Calculations on neutral Sn_{i} in SnTiSe2Te2 in P2/m, #10 (24-atom host supercell) with r2SCAN+D3(BJ) yield a displacement d_max of the most displaced host atom of 0.331 Å.

With LDA, we obtain for the (11-20) HgCd3S2Se2 surface in R3m, #160 (8.4-Å-thick slab) a CBM depth below vacuum of 4.66 eV.

With PBEsol, we obtain for Y6AsSb5 in C2/m, #12 a θ_D from the mean sound velocity of 277.7 K.

Calculations on LaAu3As2 in P-1 with PBEsol yield a density of states within about 0.4 eV of the Fermi energy of 0.211 states/eV per atom.

With PBEsol, we obtain for the (110) Al5PtCo4 surface in P4/mmm, #123 (7.9-Å-thick slab) an avg. NN distance r_NN of 2.441 Å, a separation of the film's two opposite outermost atomic planes of 6.333 Å and a smallest interatomic separation of 2.370 Å.

With PBEsol, we obtain for neutral I_{Te} in K2TeBr4I2 in I4/m, #87 (36-atom host supercell) a net μ_spin per cell of 1.002 Bohr magnetons and a maximum spin magnetic moment on a single atom of 0.210 Bohr magnetons.

With r²SCAN, we obtain for Cu4Hf2Se5S in Pm a m_h* (harmonic average over directions) of 0.432 m0, a median optical transition energy of 3.767 eV and a mixing energy relative to Cu2HfS3 and Cu2HfSe3 in the P21/m structure of 0.906 meV atom⁻¹.

Calculations on neutral La_{Ru} in AgRuLa2C in P4/mmm, #123 (30-atom host supercell) with r²SCAN yield a density of states within about 0.4 eV of the Fermi energy of 0.606 states/eV per atom.

With r²SCAN, we obtain for Sn_{Ti} in a sheet of Ti2ZrHfS8 (site fraction 1/6) a CBM depth below vacuum of 5.81 eV.

With r²SCAN, we obtain for ZnCo2B in P2_1/m, #11 a density of states within about 0.4 eV of the Fermi energy of 0.694 states/eV per atom.

Calculations on Fe8Mn3Si5 in Pm-3m, #221 with PBEsol yield a formation enthalpy of -0.48 eV/atom.

With r²SCAN, we obtain for a neutral P interstitial in RbGaP in C2/m (36-atom cell) a displacement d_max of the most displaced host atom of 0.785 Å.

Calculations on the (11-20) Hg2U surface in P6/mmm, #191 (10.1-Å-thick slab) with LDA yield a net magnetization of 1.02 μB/atom.

Calculations on a thin (100)-oriented layer of TiHfC2 (approximately 10 Å thick, {110} in cubic notation) with PBEsol yield a length of lattice vector a of 4.487 Å, a lattice constant b of 6.307 Å, an avg. NN distance r_NN of 2.099 Å and a geometric thickness (center to center of the outermost atoms) of 7.797 Å.

With r²SCAN, we obtain for AuAgBa4O4F2 in C2/m, #12 (remark: doubtful) a m_h* (harmonic average over directions) of 6.406 m0.

Calculations on the (10-11) surface of Pt2Sn5 in R-3m (3.9 Å film) with HSE06 yield a WF of 4.34 eV.

Calculations on a neutral Sn vacancy in CaIrSn in P31m (27-atom cell, from the pure elements) with PET-OMat-S (machine-learned potential) yield a formation enthalpy of 2.32 eV.

With PBEsol, we obtain for the (11-20) SnPb2S2Te surface in P-3m1, #164 (4.3-Å-thick slab) an ionization potential of 4.78 eV.

Calculations on neutral Ti_{Sr} in TiZrSr2O6 in I4/m, #87 (30-atom supercell, elemental reference states) with SevenNet-l3i5 (machine-learned potential) yield a formation enthalpy of 2.65 eV.

Experiment gives undoped MoCaO4 (I41/a) a band gap of 4.76 eV (single crystal, optical absorption edge). Calculations on Cr_{Ca} in scheelite-type MoCaO4 (site fraction 1/4) with evGW0@r2SCAN yield a calculated largest energy gap near the Fermi level of 2.979 eV and a calculated HOMO-LUMO energy gap ΔE_HL of 2.979 eV.

With TM, we obtain for ZnNiBe6 in R-3m, #166 a density of states within about 0.4 eV of the Fermi energy of 0.203 states/eV per atom.

With PBEsol, we obtain for the (11-20) surface of MgTi5 in P-6m2 (8.8 Å film) a density of states within about 0.2 eV of the Fermi energy of 1.300 states/eV per atom.

With AM05, we obtain for neutral V_{Nb} in NbAlO4 in F-43m, #216 (24-atom host supercell) a calculated largest energy gap near the Fermi level of 3.436 eV and a calculated HOMO-LUMO energy gap ΔE_HL of 0.000 eV.

With r2SCAN+rVV10, we obtain for Cd substituting for Al in B2 PdAl in Pm-3m (1 in 16) (remark: doubtful: it includes the strain energy of another functional's geometry) a substitution energy of 0.98 eV.

Calculations on Ag6YMg in C2/m, #12 with PBEsol yield a density of states within about 0.4 eV of the Fermi energy of 0.383 states/eV per atom.

Calculations on neutral Sb_{In} in Al2In2AsSb3 in P-4m2, #115 (32-atom supercell, elemental reference states) with SCAN+rVV10 (remark: doubtful: it includes the strain energy of another functional's geometry) yield a formation enthalpy of 1.70 eV.

With BLYP, we obtain for As_{P} in NiPt5P in P4/mmm, #123 (site fraction 1/4) (remark: doubtful) a density of states within about 0.4 eV of the Fermi energy of 1.125 states/eV per atom, a degree of spin polarisation around E_F of -14.55 %, a net μ_spin per cell of 2.155 Bohr magnetons and a maximum spin magnetic moment on a single atom of 0.341 Bohr magnetons.

With LDA, we obtain for a (110) film of Sc2NiAl (about 9 Å thick, with Mg for the outermost Al) a density of states within about 0.2 eV of the Fermi energy of 0.932 states/eV per atom.

Calculations on Ag4YLa3O4 in I4mm, #107 with SevenNet-l3i5 (machine-learned potential) yield a highest Γ-point phonon frequency of the simulation cell of 533.5 cm-1 and a mixing energy relative to LaAgO and YAgO in the P4/nmm structure of 6.3 meV atom⁻¹.

Calculations on the (001) PbBa4At4 surface in C2/m, #12 (10.6-Å-thick slab) with N12-SX yield an ionization potential of 3.26 eV.

Calculations on Ga3AlP3Sb in Amm2 with r²SCAN yield a length of lattice vector a of 3.981 Å, a lattice constant b of 7.978 Å and a lattice constant c of 11.28 Å.

Calculations on Cu4Mg4ScCa in P-1, #2 with HSE12s yield a volume per atom of 20.6 Å³/atom.